Simulation summary

compound  space group  case  experiment  functional  result
GeSe  No. 225  in the unit cell of SnSe  -  MACE-MPA-0 (machine-learned potential)  Hill-averaged shear modulus G_H 24.68 GPa; aggregate Young's modulus Y (VRH) 55.15 GPa; elastic stiffness coefficient c11 68.21 GPa; elastic stiffness coefficient c12 1.90 GPa; elastic stiffness coefficient c44 20.23 GPa; Poisson's ratio ν_H in the Hill approximation 0.117
InAlO3 (indium aluminum oxide)  No. 155  -  -  MACE-MPA-0 (machine-learned potential)  Hill-averaged shear modulus G_H 86.37 GPa; aggregate Young's modulus Y (VRH) 224.4 GPa; elastic stiffness coefficient c11 331.6 GPa; elastic stiffness coefficient c12 156.4 GPa; elastic stiffness coefficient c13 109.3 GPa; elastic stiffness coefficient c33 277.4 GPa
Ga7N3As3Bi  No. 160  -  -  MACE-MPA-0 (machine-learned potential)  Hill-averaged shear modulus G_H 17.44 GPa; aggregate Young's modulus Y (VRH) 45.58 GPa; elastic stiffness coefficient c11 69.17 GPa; elastic stiffness coefficient c12 28.84 GPa; elastic stiffness coefficient c13 20.16 GPa; elastic stiffness coefficient c33 76.69 GPa
antifluorite Mg2Sn  No. 225  -  shear modulus 34.2 GPa (single crystal, isotropic average of measured single-crystal elastic constants), C11 82.4 GPa, C12 20.8 GPa (sound velocities), C44 36.6 GPa (300 K)  MACE-MPA-0 (machine-learned potential)  Hill-averaged shear modulus G_H 21.94 GPa; aggregate Young's modulus Y (VRH) 56.41 GPa; elastic stiffness coefficient c11 67.92 GPa; elastic stiffness coefficient c12 31.75 GPa; elastic stiffness coefficient c44 24.97 GPa; Poisson's ratio ν_H in the Hill approximation 0.285
CaV2O6 (calcium vanadium oxide)  No. 225  -  -  PBE  Hill-averaged shear modulus G_H 105.6 GPa; aggregate Young's modulus Y (VRH) 266.6 GPa; elastic stiffness coefficient c11 373.3 GPa; elastic stiffness coefficient c12 93.37 GPa; elastic stiffness coefficient c44 87.37 GPa; Poisson's ratio ν_H in the Hill approximation 0.262
CoPtPd2Ni4  P4mm  -  -  EAM (force field)  Hill-averaged shear modulus G_H 60.43 GPa; aggregate Young's modulus Y (VRH) 163.7 GPa; elastic stiffness coefficient c11 239.9 GPa; elastic stiffness coefficient c12 162.5 GPa; elastic stiffness coefficient c13 166.6 GPa; elastic stiffness coefficient c33 219.0 GPa
intermetallic Ti3MoAl8  No. 38  -  -  MACE-MPA-0 (machine-learned potential)  Hill-averaged shear modulus G_H 68.45 GPa; aggregate Young's modulus Y (VRH) 174.9 GPa; Poisson's ratio ν_H in the Hill approximation 0.278; polycrystalline longitudinal elastic wave velocity v_l 7.414 km/s; transverse acoustic velocity v_T in polycrystalline form 4.114 km/s; elastic Debye temperature θ_D 546.2 K
Ni  No. 225  -  shear modulus 76 GPa (electroformed), Young's modulus 206 GPa (fcc), C11 246.5 GPa (cubic, single crystal, 298 K), C12 154.9 GPa (single crystal, 300 K), C44 122 GPa (single crystal, 298 K, zero magnetic field), Poisson's ratio 0.31 (polycrystal, 295 K)  PET-OMat-S (machine-learned potential)  Hill-averaged shear modulus G_H 92.99 GPa; aggregate Young's modulus Y (VRH) 242.6 GPa; elastic stiffness coefficient c11 283.4 GPa; elastic stiffness coefficient c12 168.1 GPa; elastic stiffness coefficient c44 128.2 GPa; Poisson's ratio ν_H in the Hill approximation 0.304
TiNb2Si6 (titanium niobium silicide)  No. 21  -  -  PET-OMat-S (machine-learned potential)  Hill-averaged shear modulus G_H 117.7 GPa; aggregate Young's modulus Y (VRH) 283.9 GPa; Poisson's ratio ν_H in the Hill approximation 0.206; polycrystalline longitudinal elastic wave velocity v_l 7.912 km/s; transverse acoustic velocity v_T in polycrystalline form 4.813 km/s; elastic Debye temperature θ_D 647.6 K
ordered Ba0.5Sr0.5TiO3  No. 225  -  -  LDA  Hill-averaged shear modulus G_H 125.2 GPa; aggregate Young's modulus Y (VRH) 310.1 GPa; elastic stiffness coefficient c11 361.6 GPa; elastic stiffness coefficient c12 115.7 GPa; elastic stiffness coefficient c44 126.7 GPa
In4P3N  No. 215  -  -  LDA  Hill-averaged shear modulus G_H 34.21 GPa; aggregate Young's modulus Y (VRH) 90.16 GPa; elastic stiffness coefficient c11 113.3 GPa; elastic stiffness coefficient c12 67.01 GPa; elastic stiffness coefficient c44 44.44 GPa; Poisson's ratio ν_H in the Hill approximation 0.318
intermetallic Co3Pt2Pd  No. 123  -  -  SevenNet-l3i5 (machine-learned potential)  Hill-averaged shear modulus G_H 78.20 GPa; aggregate Young's modulus Y (VRH) 204.6 GPa; elastic stiffness coefficient c11 330.5 GPa; elastic stiffness coefficient c12 66.49 GPa; elastic stiffness coefficient c13 138.0 GPa; elastic stiffness coefficient c33 253.0 GPa